{"compound": "NaAuTe2", "space_group": "C2/m, #12", "method": "HSE06", "calculated band gap Eg [eV]": 0.00}
{"compound": "YCoZn4", "space_group": "F-43m, #216", "system": "at 2.5 gigapascals", "method": "PBE0", "calculated band gap Eg [eV]": 0.61}
{"compound": "Lu3Zn4Si2", "space_group": "P-62m, #189", "method": "r2SCAN", "calculated band gap Eg [eV]": 0.00}
{"compound": "D022 VAl3", "space_group": "I4/mmm", "system": "+1% biaxial strain in the (110) plane", "method": "PBEsol+DMFT", "calculated band gap Eg [eV]": 0.00}
{"compound": "Fe2Pd3Pt2Ni", "space_group": "Amm2", "method": "MS-B86bl", "calculated band gap Eg [eV]": 0.00}
{"compound": "Cd4ZnS5", "space_group": "I-4m2, #119", "method": "HSE06", "calculated band gap Eg [eV]": 2.33}
{"compound": "Ca6As3P", "space_group": "Cm", "system": "on the lattice of Sr6As3P", "method": "r2SCAN0", "calculated band gap Eg [eV]": 2.18}
{"compound": "C4H11NO2S", "space_group": "Pmn2_1, #31", "method": "HSE06+D3", "calculated band gap Eg [eV]": 7.79}
{"compound": "Rb3TaCO8", "space_group": "Cm", "method": "HSE06", "calculated band gap Eg [eV]": 5.79}
{"compound": "TaHf2S2Se4", "space_group": "Cm", "method": "HSE06+D3(BJ)", "calculated band gap Eg [eV]": 0.00}
{"compound": "Y3Lu3Ta2O14", "space_group": "C2, #5", "method": "HSE06", "calculated band gap Eg [eV]": 5.03}
{"compound": "Nb2MoWS6Se2", "space_group": "P1, #1", "system": "(001) biaxial strain, ε∥ = -3%, ε⊥ = 0", "method": "LDA", "calculated band gap Eg [eV]": 0.00}
{"compound": "La2SbSe", "space_group": "R-3m", "method": "HSE06", "calculated band gap Eg [eV]": 0.00}
{"compound": "Ir2Rh4Al3Cd3", "space_group": "Pmmm", "system": "on the lattice of Ir2Rh4Al3Ga3", "method": "LDA", "calculated band gap Eg [eV]": 0.00}
{"compound": "Ta2MoO8", "space_group": "Cmm2, #35", "system": "at 10 gigapascals", "method": "r2SCAN", "calculated band gap Eg [eV]": 1.70}
{"compound": "RbNiSe2", "space_group": "C2/c, #15", "method": "HSE06", "calculated band gap Eg [eV]": 0.00}
{"compound": "CsTaN2O8", "space_group": "C2/m, #12", "method": "HSE06", "calculated band gap Eg [eV]": 3.62}
{"compound": "Cr3Ga2", "space_group": "P4/mbm", "method": "TM", "remark": "not the ground state", "calculated band gap Eg [eV]": 0.00}
{"compound": "Ta2Al3", "space_group": "Cmcm", "system": "at 10 GPa", "method": "LDA", "calculated band gap Eg [eV]": 0.00}
{"compound": "TlAuSe", "space_group": "Cmcm, #63", "system": "in the KAuSe lattice", "method": "HSE06", "calculated band gap Eg [eV]": 0.89}
{"compound": "Sc3CoGa3Ge2", "space_group": "P-62m, #189", "system": "uniaxial [1-100] strain of +1.5%", "method": "r2SCAN+rVV10", "calculated band gap Eg [eV]": 0.00}
{"compound": "4H-ZnS", "system": "input structure in space group P63mc", "experiment": "band gap 3.85 eV (4H)", "method": "HSE06", "calculated band gap Eg [eV]": 3.42}
{"compound": "perovskite BiInO3", "space_group": "Pna2_1, #33", "system": "uniaxial [010] strain of +0.8%", "method": "HSE06", "calculated band gap Eg [eV]": 4.18}
{"compound": "Mg2Hf4CN", "space_group": "P-3m1, #164", "method": "PBEsol", "calculated band gap Eg [eV]": 0.00}
{"compound": "V2Pt3Zn", "space_group": "P4/mmm", "system": "-1.6% biaxial strain in the (110) plane", "method": "WC", "calculated band gap Eg [eV]": 0.00}
{"compound": "MoO3-II", "space_group": "P21/m", "experiment": "MoO3 (Pnma): band gap 2.9 eV", "method": "rev-vdW-DF2", "calculated band gap Eg [eV]": 1.76}
{"compound": "Mg4SSe2Te", "space_group": "Ama2, #40", "method": "GW (G₀W₀@HSE06)", "calculated band gap Eg [eV]": 3.43}
{"compound": "BScN2", "space_group": "P-3m1", "method": "HSE06", "calculated band gap Eg [eV]": 1.10}
{"compound": "HfFeRhIn", "space_group": "P-42m, #111", "method": "SOGGA", "calculated band gap Eg [eV]": 0.00}
{"compound": "NaCl-type HgO", "experiment": "HgO (Pnma): band gap 1.9 eV (powder)", "method": "HSE06+D3(BJ)", "calculated band gap Eg [eV]": 0.00}
{"compound": "NbCd3", "space_group": "Pm-3m, #221", "method": "MS0", "calculated band gap Eg [eV]": 0.00}
{"compound": "Ti4Ni2Si3Ge", "space_group": "Amm2, #38", "method": "HSE06", "calculated band gap Eg [eV]": 0.00}